(11-20)-oriented IrNi3 surface (R-3m, No. 166), film thickness 7.8 Å by r²SCAN+rVV10 → density of states N(E) averaged over approximately EF ± 0.2 eV 1.028 states/eV per atom, spin polarization ratio near the Fermi energy -59.53 %, largest on-site spin moment 1.017 μB
(110)-oriented BN surface (F-43m, No. 216), film thickness 9.0 Å by PBE0@PBE → electron affinity χ 3.49 eV [experiment: BN (cubic, F-43m): electron affinity -0.3 eV]
(001)-oriented theta-Al2O3 surface (C2/m, No. 12), film thickness 21.9 Å by PBEsol → electron affinity χ 3.83 eV [experiment: Al2O3 (phase not stated): electron affinity 1.35 eV]
geikielite (MgTiO3) by PET-OMat-S (machine-learned potential) → V/N 10.5 Å3/atom [experiment: volume 10.25 Å³/atom (diffraction)]
La2Si2O7 (P21/m, No. 11), oxygen-site nitrogen (site 4 of 5), 1 of 28 replaced by r²SCAN → ΔE_sub 5.52 eV
O3-type NaCrS2 by mBJ → largest on-site spin moment 2.823 μB [experiment: ordered moment 3 μB (O3-type layered, rhombohedral, for Cr, quoted experimental value)]
Ge4SSeTe2 (Pm), neutral Te-on-Se antisite, 32-atom cell, from the pure elements by PBE (remark: doubtful: it includes the strain energy of another functional's geometry) → defect formation enthalpy ΔHf 0.32 eV
B12Ge2C (Cm, No. 8) by MACE-MPA-0 (machine-learned potential) → Debye temperature ΘD from the average sound velocity 712.5 K
Ge3Si3N8 (P-6, No. 174), neutral antisite silicon on the nitrogen sublattice (next to 3 Si), 28-atom simulation cell by HSE06 (remark: doubtful: a missing or small moment may come from starting with too little spin, or none) → calculated energy gap between occupied and unoccupied states 0.000 eV
NaLi3I4 (Pm-3m, No. 221) by PBEsol → V/N 27.7 Å3/atom
(001)-oriented MnFe2Co2 surface (Immm, No. 71), film thickness 6.1 Å by r²SCAN+rVV10 (remark: doubtful) → E_vac − EF 4.65 eV
L10 CoNi, nickel-site iron, 12.5% Fe-doped by PBEsol → density of states N(E) averaged over approximately EF ± 0.4 eV 1.155 states/eV per atom, spin polarization ratio near the Fermi energy -65.80 %, total spin moment per cell 20.31 μB, largest on-site spin moment 2.489 μB
BiSb3Se2Te4 (Pm, No. 6), ultrathin sheet, 1L nanosheet by HSE06@PBE → electron affinity χ 4.07 eV
CdHg3Te4 (P-43m) by PBEsol → crystallographic density Dx 7.396 g/cm^3, nearest-neighbor distance averaged over all atoms 2.810 Å, a-axis lattice constant 6.503 Å, mean separation ⟨d⟩ between cadmium and its 4 closest neighbors 2.805 Å, mean separation ⟨d⟩ between mercury and its 4 closest neighbors 2.819 Å
Li2NbBiO6 (R-3) by PBE (remark: without LO-TO splitting) → highest optical phonon frequency at Γ 721 cm⁻¹
(11-20)-oriented TiSi3C4 surface (P3m1, No. 156), film thickness 7.8 Å by r²SCAN+rVV10 (remark: doubtful: it includes the strain energy of another functional's geometry) → E_surf 2.59 J/m2